HSE06 predicts that tetragonal FeCu$_2$Ga$_4$ (space group I4/mmm, No. 139) ((100) in-plane biaxial strain of -3%, no out-of-plane cell relaxation) has a calculated band gap of 0.00 eV.
SG4 gives Ca2Cu3Si (space group R-3m) a calculated band gap of 0.00 eV.
DD-RSH-CAM gives monoclinic Lu$_2$SiO$_5$ (lutetium orthosilicate) (space group C2/c, No. 15) a calculated band gap of 7.93 eV. In the lab, Lu2SiO5 (monoclinic C2/c) shows an optical gap of 6.22 eV (single crystal, 298 K, Ce-doped, (001) plate, linear extrapolation of absorption edge, optical transmission).
rVV10 predicts that monoclinic W$_2$S$_3$Te (space group Pm, No. 6) has a calculated band gap of 0.84 eV.
r2SCAN-L gives monoclinic In$_3$Al$_3$As$_2$N$_3$Sb (space group Cm, No. 8) a calculated band gap of 0.00 eV.
r²SCAN gives LaNi2As2 (space group P-3m1) (on the lattice of SrNi2As2) a calculated band gap of 0.00 eV.
AM05 predicts that trigonal W$_5$AlN$_6$ (space group P3m1, No. 156) has a calculated band gap of 0.00 eV.
PBEsol+DMFT gives hexagonal V$_3$N (space group P6$_3$22, No. 182) (at the lattice parameters of Co$_3$N) a calculated band gap of 0.00 eV. In experiments on unstrained V3N (phase not stated), the band gap is 0 eV (metallic, no gap).
rev-vdW-DF2 gives tetragonal Ag$_8$Al (space group I4/mmm, No. 139) ((110) in-plane biaxial strain of +3%, no out-of-plane cell relaxation) a calculated band gap of 0.00 eV.
optB88-vdW predicts that cubic NbCo$_2$Pt (space group Fm-3m, No. 225) has a calculated band gap of 0.00 eV.
HSE06 predicts that orthorhombic Ba$_2$CuPdSn$_6$ (space group Amm2, No. 38) has a calculated band gap of 0.00 eV.
HSE06 predicts that CsSrCO3F (space group P-6m2) has a calculated band gap of 6.00 eV.
r²SCAN gives ferroelectric lithium metatantalate (at 15 gigapascals) a calculated band gap of 4.67 eV. Experiment gives LiTaO3 (R3c) at ambient pressure a band gap of 4.5 eV (UV absorption edge).
MS-B86bl predicts that cubic LiTiRhPb (space group F-43m, No. 216) (ε = +1% along [001], all other strain components zero) has a calculated band gap of 1.09 eV.
rVV10 gives monoclinic SnSiO$_4$ (space group P2/c, No. 13) a calculated band gap of 2.71 eV.
HSE06 gives β-NaFeO2-type magnesium silicon nitride ((001) in-plane biaxial strain of +1.6%, no out-of-plane cell relaxation) a calculated band gap of 5.19 eV. In experiments on unstrained MgSiN2 (Pna21), the band gap is 5.6 eV (X-ray emission and absorption).